Calculated properties

SnSi₅ (112̄0) (space group #156), d_slab = 8.0 Å, hydrogen termination by r²SCAN → z_max − z_min of the non-H nuclei in the slab 6.366 angstrom, minimum pair distance r_min (H atoms omitted) 2.343 angstrom
MnSb (112̄0) (space group #194), d_slab = 4.0 Å by GGA-PBE → magnetization M 1.49 μ_B/atom
Cu₄OSe (space group #215) by HSE → calculated direct band gap 2.558 eV
HgPbS₂ (space group #160), point defect V_Hg×, cell size N_atoms = 28 by r²SCAN → mean outward relaxation of the nearest neighbours around the defect 0.076 angstrom, greatest distance moved by any host atom 1.326 angstrom
AlCuNi (space group #156), point defect V_Ni×, 27-atom cell, μi = μi(pure element) by r²SCAN (remark: doubtful: it includes the strain energy of another functional's geometry) → E_form 1.54 eV
SeS (space group #123) by GGA-PBEsol → K0 87 GPa
AlScN₂ (space group #156), point defect Alᵢ×, 48-atom cell, μi = μi(pure element) by GGA-PBE → E_form 4.63 eV
chalcopyrite CdGeAs2 (space group I-42d) by SevenNet-l3i5 (machine-learned potential) → volume 26.4 Å^3/atom
MnCoPd6 (space group P4/mmm) by LDA (VWN) → magnetization M 0.92 μ_B/atom
SiO₂ (space group #182), point defect Oᵢ×, cell size N_atoms = 36 by r2SCAN+D3(BJ) → total spin magnetic moment of the cell 2 μB, maximum local spin moment 1.128 μB
InS (space group Pnnm), (010) surface, 21.4 Å film by GGA-PBEsol (remark: doubtful: it includes the strain energy of another functional's geometry) → γ_surf 0.86 J m⁻²
BaCaCd4Sb4 (space group P2/m), Ga substituting for Cd (7-fold site), 25% Ga by GGA-PBE → electronic DOS in a window of about ±0.4 eV centered on the Fermi energy 0.200 states/eV per atom
GaAs by PET-OMAD-S (machine-learned potential) → GH 37.52 GPa, aggregate Young's modulus Y (VRH) 94.08 GPa, elastic constant C11 97.14 GPa, elastic constant C12 46.93 GPa, elastic constant C44 49.12 GPa [measured: shear modulus 48.7 GPa, Young's modulus 123 GPa, C11 118.8 GPa (zinc blende), C12 53.8 GPa (cubic, single crystal), C44 59.4 GPa (at room temperature, on a single crystal)]
β-GaAlO₃ (space group #12) by TPSS → calculated band gap Eg 3.39 eV [measured: GaAlO3 (alloy, R-3c): band gap 6.45 eV (film, XPS energy-loss onset)]
Al₅P₃As₂ (space group #160) by PBE0@PBE → calculated largest energy gap near the Fermi level 2.609 eV, calculated gap between the highest occupied and lowest unoccupied levels 2.609 eV
AlGaP₂ (space group #115), point defect Zn_Ga, site fraction 1/8 by LDA (remark: doubtful: it includes the strain energy of another functional's geometry) → ΔE_sub 0.98 eV
In₃P₂As (space group #44) by PW91 (remark: doubtful: the gap is so narrow that the bands may be inverted) → CBM effective mass 0.02 m_e
GaSb, thin film exposing the (112̄0) face, about 8 Å thick, with phosphorus in place of the outermost antimony by HSE → calculated band gap Eg 1.93 eV
Sr3CdIrO6 (space group R-3c) by LDA → magnetization M 0.07 μ_B/atom
SnPtCdLi (space group #216) by r²SCAN → cell length a 6.545 angstrom
ZrS (101̄0) (space group #194), d_slab = 5.8 Å by GGA-PBEsol (remark: doubtful) → electronic DOS in a window of about ±0.2 eV centered on the Fermi energy 0.421 states/eV per atom
In₆AgNi₅ (space group #47) by GGA-PBEsol (remark: doubtful: it includes the strain energy of another functional's geometry) → enthalpy of formation -0.14 eV per atom
AlBSb2 (space group R3m) by r²SCAN → calculated band gap Eg 0.00 eV
KSbS2 (space group C2/c) by GGA-PBEsol → static dielectric constant κ 15.5